Calculated properties

SeO2 (Pmc21), +1% biaxial strain in the (001) plane / PBE+D3(BJ) / maximum first-shell bond length around selenium 1.841 Å / ε_zz (z normal to the (001) plane) -1.067 %
NiPtCoFe (No. 47), -0.75% (001) biaxial strain / WC / magnetic moment per atom 1.39 μB/atom [experiment: unstrained NiPtCoFe (alloy, Fm-3m): saturation moment per atom = 1.452 μB (50 K, isothermal magnetization)]